With PET-MAD-S 1.6 (machine-learned potential), we obtain for orthorhombic strontium diiodide in Pnma, orthorhombic (+0.75% uniaxial strain along [100]) an atomic volume of 43.5 Å³/atom. As measured, unstrained SrI2 (Pnma) has a volume of 42.38 Å³/atom (diffraction).
With PET-OMat-S (machine-learned potential), we obtain for Ag2V3S6Te in P-62m (-2.4% uniaxial strain along [1-100]) an atomic volume of 17.7 Å³/atom. In experiments on unstrained Ag2V3S6Te (P-62m), the volume is 17.74 Å³/atom (293 K, diffraction).